crystal & space group & system & method & result & lab value \\
\hline
triclinic C$_{9}$H$_{9}$NO$_{2}$ & P$\bar{1}$, no. 2 & (001)-plane biaxial strain: +2.4% & rVV10 & calculated minimum direct band gap 2.755 eV & - \\
monoclinic Mg$_{2}$BaSi$_{2}$O$_{7}$ & C2/c, no. 15 & +4.5% equibiaxial strain in (001), other strain components zero & DFT-HSE06 & calculated minimum direct band gap 5.913 eV; strain energy E$_{s}$ 10.77 meV/atom; half-trace of the in-plane stress tensor (compression negative) 3.547 GPa & - \\
Li3TaO4 & Pmn21 & at 2.5 GPa & DFT-HSE06 & calculated minimum direct band gap 5.710 eV & Li3TaO4 (alloy, Fm-3m) at ambient pressure: smallest direct gap 4.95 eV (diffuse reflectance) \\
orthorhombic AuAgBa$_{4}$O$_{6}$ & Cmcm, no. 63 & 20 GPa & B3LYP & calculated minimum direct band gap 3.233 eV & - \\
C6H14N4O4S2 & P-1 & - & HSE06+D3 & calculated minimum direct band gap 3.678 eV & - \\
LiNbO3-type zinc metastannate & - & (11$\bar{2}$0)-plane biaxial strain: +1.5% & DFT-HSE06 & calculated minimum direct band gap 2.946 eV; harmonic mean of the directional hole effective masses 2.180 m_0; strain energy E$_{s}$ 4.573 meV/atom; half-trace of the in-plane stress tensor (compression negative) 4.491 GPa & unstrained ZnSnO3 (R3c): band gap 3.4 eV \\
cubic AlAg$_{2}$NaCl$_{6}$ & Fm$\bar{3}$m, no. 225 & - & DFT-HSE06 & calculated minimum direct band gap 3.129 eV & - \\
TiS3 & P21/m & +1.5% shear strain between [010] and [001] & rev-vdW-DF2 & calculated minimum direct band gap 0.289 eV & TiS3 (P21/m): optical gap 1.07 eV (at an unstated temperature, from the photocurrent's spectrum, on interconnected ribbons) \\
Ru2SiGe & P21 & - & DFT-PBEsol & calculated minimum direct band gap 0.268 eV & RuSi0.5Ge0.5 (alloy, P213): band gap 0.2 eV (electrical transport) \\
trigonal H$_{2}$Cd$_{2}$O$_{3}$ & P$\bar{3}$m1, no. 164 & - & r2SCAN+D3(BJ) & calculated minimum direct band gap 1.262 eV & - \\
LiLa2NbO6 & P21/c & +0.5% uniaxial strain along [001] & DFT-HSE06 & calculated minimum direct band gap 5.168 eV & - \\
Sr2HfS4 & Pbam & - & DFT-HSE06 & calculated minimum direct band gap 2.430 eV & - \\
rhombohedral Al$_{4}$Au$_{3}$AgO$_{8}$ & R$\bar{3}$m, no. 166 & - & DD-RSH-CAM & calculated minimum direct band gap 2.365 eV & - \\
triclinic Li$_{2}$NaCs$_{2}$Br$_{5}$ & P1, no. 1 & -3% axial strain in the [100] direction & evGW0@r2SCAN & calculated minimum direct band gap 7.165 eV & - \\
orthorhombic MoMg$_{2}$O$_{5}$ & Cmcm, no. 63 & - & DFT-HSE06 & calculated minimum direct band gap 3.458 eV & - \\
monoclinic Sn$_{2}$Ge$_{2}$SeTe$_{3}$ & Pm, no. 6 & [010] axis strained by +1.6%, remaining dimensions unchanged & EV93 & calculated minimum direct band gap 0.665 eV & - \\
rhombohedral InScO$_{3}$ & R$\bar{3}$, no. 148 & - & GW (G₀W₀@PBE) & calculated minimum direct band gap 4.547 eV & - \\
triclinic GaAl$_{3}$P$_{4}$S$_{12}$Se$_{4}$ & P1, no. 1 & - & DFT-HSE06 & calculated minimum direct band gap 3.250 eV & - \\
tetragonal Al$_{2}$CaTe$_{4}$ & P$\bar{4}$2m, no. 111 & - & WC & calculated minimum direct band gap 1.381 eV & - \\
monoclinic SnPb$_{5}$S$_{6}$ & P2/m, no. 10 & 1.5 GPa & BEEF-vdW & calculated minimum direct band gap 0.319 eV & - \\
cyclododecasulfur (sulfur) & - & +3% equibiaxial strain in (001), other strain components zero & evGW0@r2SCAN & calculated minimum direct band gap 4.264 eV & - \\
KCN & R3m & at 10 GPa & RS-DDH & calculated minimum direct band gap 9.070 eV & - \\
monoclinic C$_{6}$H$_{4}$BrNO & P2$_{1}$, no. 4 & - & DFT-r2SCAN & calculated minimum direct band gap 0.914 eV & - \\
triclinic GaInB$_{2}$As$_{4}$ & P1, no. 1 & - & DFT-HSE06 & calculated minimum direct band gap 0.921 eV & - \\
triclinic CH$_{3}$N$_{3}$O$_{2}$S & P$\bar{1}$, no. 2 & +3% axial strain in the [001] direction & vdW-DF3-opt1 & calculated minimum direct band gap 4.402 eV & - \\
monoclinic Zn$_{2}$MgCl$_{6}$ & C2/m, no. 12 & - & optB86b-vdW+U & calculated minimum direct band gap 4.606 eV & - \\
trigonal Al$_{4}$Ga$_{4}$Sb$_{5}$As$_{3}$ & P3m1, no. 156 & - & r2SCAN0 & calculated minimum direct band gap 1.036 eV & - \\
cubic bismuth stannate & - & - & revTPSS & calculated minimum direct band gap 2.995 eV & - \\
Ga2AlB2As5 & Cm & +1% biaxial strain in the (010) plane & DFT-HSE06 & calculated minimum direct band gap 1.125 eV & - \\
orthorhombic CFN & Pmmn, no. 59 & - & HSE06+D3 & calculated minimum direct band gap 7.267 eV & - \\
monoclinic SnSr$_{2}$H$_{8}$ & C2/m, no. 12 & (001)-plane biaxial strain: +2% & DFT-HSE06 & calculated minimum direct band gap 3.478 eV; strain energy E$_{s}$ 1.829 meV/atom; half-trace of the in-plane stress tensor (compression negative) 1.095 GPa & - \\
orthorhombic SnKScS$_{4}$ & Imma, no. 74 & - & HISS & calculated minimum direct band gap 1.703 eV & - \\